DFT-r2SCAN gives LaAsO4 (I41/amd) (in the unit cell of LaVO4) a Voigt–Reuss–Hill shear modulus of 37.33 GPa, an aggregate Young's modulus Y (VRH) of 100.5 GPa, a single-crystal elastic constant C11 of 184.7 GPa, a single-crystal elastic constant C12 of 30.87 GPa and a single-crystal elastic constant C13 of 80.14 GPa.
PBEsol+U+SOC gives BeMnS2 (I-42d) a calculated E_g (direct) of 2.842 eV.
DFT-r2SCAN predicts that PbRu2S6 (P-31m) (6 GPa) has a ΔV/V_0 of -5.354 %.
When C6H3F3 (C2/c) at ambient pressure is measured, the volume is 11.65 Å³/atom (233 K, diffraction). r2SCAN+D3(BJ) predicts that C6H3F3 (C2/c) (3 GPa) has a V/N of 9.1 Å3/atom.
DFT-PBEsol predicts that MoPdNi2Ge2 (P4mm) (+5.4% shear strain between [110] and [001]) has an average DOS within approximately ±0.2 eV of the Fermi level of 0.849 states/eV per atom, an elastic strain energy of 6.944 meV/atom and a stress in shear of 3.052 GPa.
revTPSS gives VCu3 (P63/mmc) an average DOS within approximately ±0.2 eV of the Fermi level of 0.913 states/eV per atom and a maximum atom-resolved spin moment of 1.809 μ_B.
PET-OMat-S (machine-learned potential) gives Hf3Pt4Ge4 (Immm) a Voigt–Reuss–Hill shear modulus of 51.79 GPa, an aggregate Young's modulus Y (VRH) of 140.8 GPa, a VRH Poisson's ratio of 0.360, a longitudinal acoustic velocity (polycrystalline average) of 4.108 km s⁻¹, a speed of sound (shear waves, polycrystal) of 1.923 km s⁻¹ and a Debye temperature derived from elastic moduli of 249.1 K.
DFT-HSE06 gives Y2Cu2Te (P-6m2) an average DOS within approximately ±0.2 eV of the Fermi level of 0.439 states/eV per atom.